Simulation summary

Mg2Mn2S3Se [Cm, #8], uniaxial strain ∥ [001]: +3%; M06-2X; largest local spin magnetic moment μ_spin 4.556 μ_B
Mn3WO6 [R-3, #148], uniaxial strain ∥ [11-20]: -1%; LDA (remark: not the ground state); largest local spin magnetic moment μ_spin 4.256 μ_B; vs measured: unstrained Mn3WO6 (Ni3TeO6-type, R3): ordered moment = 4.4 μB (for Mn, 5 K, neutron powder diffraction)
Fe9O10 [P-1, #2]; HSE06 (remark: not the ground state); largest local spin magnetic moment μ_spin 4.000 μ_B
CrIr5 [Cmmm, #65], UUD spin structure; WC; largest local spin magnetic moment μ_spin 0.596 μ_B